compound	space group	functional	remark	result
Pr6Dy9H4O15F11	Cm	HSE06	4f levels left out	theoretical direct band gap 5.05 eV; theoretical band-gap energy (incl. SOC) 4.98 eV
Ba2Ca3Si2N6	C2/m	an estimate of Ce³⁺'s light (PBEsol ΔSCF and a learned potential's force constants, scaled to measurement)	-	estimated photon energy of 5d → 4f emission from trivalent cerium 1.51 eV
LiBiO3	Pccn	r2SCAN+rVV10	-	net magnetic moment μ 0.00 μB per atom
Ca7Mn16BeAs16	Cm	HSE06	-	mass density 4.45 g/cm³; energy relative to the most stable decomposition products 30 meV atom⁻¹